[DFT-PBEsol] hafnium niobium nitride Hf2Nb3N5 (R-3m, rhombohedral): formation enthalpy = -1.5 eV/atom
[PET-OMat-S (machine-learned potential)] TiTaCoAl3 intermetallic (Amm2, orthorhombic): volume per atom = 15 Å3/atom
[DFT-PBEsol] ScBi2FeO6 (R3), +3% biaxial strain in the (0001) plane, other dimensions held (remark: doubtful): CBM effective mass = 3.50 m_e
[PET-MAD-S 1.6 (machine-learned potential)] Bi4TeSe3 (R-3m), +1% biaxial strain in the (0001) plane: volume per atom = 29 Å3/atom
[SevenNet-0 (machine-learned potential)] Pt3NiGe2Si2 (Pm, monoclinic), (010) biaxial strain, ε = +1.6%: volume per atom = 15 Å3/atom
[DFT-PBE] calcium manganese arsenide CaMn2As2 (P-3m1, trigonal), (0001) biaxial strain, ε = +1%: (0001) out-of-plane strain = -0.524 %
[DFT-PBE] PtPb intermetallic (P6_3/mmc, hexagonal): elastic stiffness coefficient c33 = 200.3 GPa, elastic stiffness coefficient c44 = 30.62 GPa, Poisson's ratio (Voigt–Reuss–Hill average) = 0.354, aggregate compressional wave velocity VP = 2.994 km s⁻¹, isotropic aggregate VS = 1.423 km s⁻¹, Debye temperature ΘD from the average sound velocity = 167.1 K
[Tersoff (force field)] SC16 GaAs (Pa-3), +1.5% biaxial strain in the (111) plane: volume per atom = 21 Å3/atom [measured: unstrained GaAs (F-43m): volume = 22.59 Å³/atom (diffraction)]
[DFT-r2SCAN] BaCaTi2O6 (P4/mmm): a = 3.931 Å, unit-cell edge length c = 7.848 Å, mass density = 5.055 g/cc, mean nearest-neighbour (NN) spacing = 2.107 Å, shortest bond length from Ba to its first coordination sphere = 2.779 Å, d_max from Ba to its first coordination shell = 2.854 Å
[PET-OMAD-S (machine-learned potential)] AlBN2 (P3m1), -3% biaxial strain in the (0001) plane: volume per atom = 8 Å3/atom
[DFT-PBEsol] lead(II) zirconate (Cmcm, orthorhombic): mass density = 8.254 g/cc, mean nearest-neighbour (NN) spacing = 2.183 Å, a = 8.161 Å, lattice constant b = 8.266 Å, unit-cell edge length c = 8.266 Å, average first-shell bond length around the Pb site = 2.758 Å [measured: PbZrO3 (Pbam): density = 8.3 g/cm³]
[DFT-r2SCAN] MnFe (P4/mmm), -4.5% biaxial strain in the (100) plane, other dimensions held (remark: doubtful): density of states N(E) averaged over approximately EF ± 0.2 eV = 1.254 states/eV per atom, average Fermi velocity = 3.688 10⁵ m/s